Computed values

We ran r²SCAN on Ni₃AgCo₂Sn₂ (Pm, #6) (remark: doubtful) and found that its average volume per atom is 13.8 Å³ per atom.

When LiScZrCoCu₂Al₃ (Pm, #6) is calculated with PET-OMat-S (machine-learned potential), the average volume per atom is 15.9 Å³ per atom.

We ran r²SCAN on Pt2CoNi3Cu6 (Cm) and found that its average volume per atom is 12.0 Å³ per atom.

We ran GGA-PBEsol on Ge₅Si (C2/m, #12) and found that its average volume per atom is 22.3 Å³ per atom.

When AuCuIn₂Te₄ (C2, #5) is calculated with GGA-PBEsol, the average volume per atom is 31.1 Å³ per atom.

When K2BrClF2 (Fmm2) is calculated with r²SCAN, the average volume per atom is 22.8 Å³ per atom.

We ran r²SCAN on Mg₂Sc₃Pd₄ (P-3m1, #164) and found that its average volume per atom is 17.7 Å³ per atom.

When Mn₃FeAu₈Zn₄ (Pm-3m, #221) is calculated with MACE-MPA-0 (machine-learned potential), the average volume per atom is 16.2 Å³ per atom.

We ran HSE on NaScS2 (R-3m) and found that its average volume per atom is 20.1 Å³ per atom.

When ZrRu2Ge2 (I4/mmm) is calculated with HSE, the average volume per atom is 16.4 Å³ per atom.

We ran r²SCAN on RaBi2O6 (C2/m) and found that its average volume per atom is 18.2 Å³ per atom.

As measured, Tm (P63/mmc) has a volume of 30.27 Å³/atom (diffraction). We ran r²SCAN on fcc thulium (remark: doubtful) and found that its average volume per atom is 34.6 Å³ per atom.